In experiments on Ba3P2O8 (R-3m), the volume is 14.64 Å³/atom (diffraction).
Q: What does AM05 give for Ba3P2O8 [R-3m]?
A: The atomic volume is 15 Å3/atom.

Q: What does r2SCAN+D3(BJ) give for CdAt2 [P-3m1]?
A: The atomic volume is 39 Å3/atom.

Task: estimate the PET-MAD-S 1.6 (machine-learned potential) result for chalcopyrite ZnSnN2 [I-42d].
Answer: atomic volume 13 Å3/atom

Task: estimate the DFT (PBEsol) result for ordered AlP0.25As0.75 [R3m] ((0001)-plane biaxial strain: +2%).
Answer: atomic volume 23 Å3/atom

Task: estimate the OFR2 result for Ru4Mo3Ti [P-6m2].
Answer: atomic volume 14 Å3/atom

In experiments on CaCO3 (R-3c), the volume is 12.25 Å³/atom (297 K, diffraction).
Q: What does DFT (PBEsol) give for calcite (CaCO3)?
A: The atomic volume is 12 Å3/atom.

Measurements on unstrained NbO (Pm-3m) find a volume of 12.44 Å³/atom (diffraction).
Q: What does r2SCAN meta-GGA give for NbO [Pm-3m] (+1% [111] uniaxial strain)?
A: The atomic volume is 13 Å3/atom.

Q: What does DFT (PBEsol) give for AgLaOSe [P4/nmm]?
A: The atomic volume is 19 Å3/atom.

Q: What does r2SCAN+rVV10 give for BiLaSr2O6 [R-3]?
A: The atomic volume is 16 Å3/atom.

Task: estimate the vdW-DF2 result for MoNiP2 [P6_3/mmc].
Answer: atomic volume 15 Å3/atom

Task: estimate the r2SCAN meta-GGA result for NaGeO6I [P312] ((0001)-plane biaxial strain: -3%).
Answer: atomic volume 12 Å3/atom

Q: What does SevenNet-0+D3(BJ) (machine-learned potential) give for LaTeCl [Pmmn]?
A: The atomic volume is 35 Å3/atom.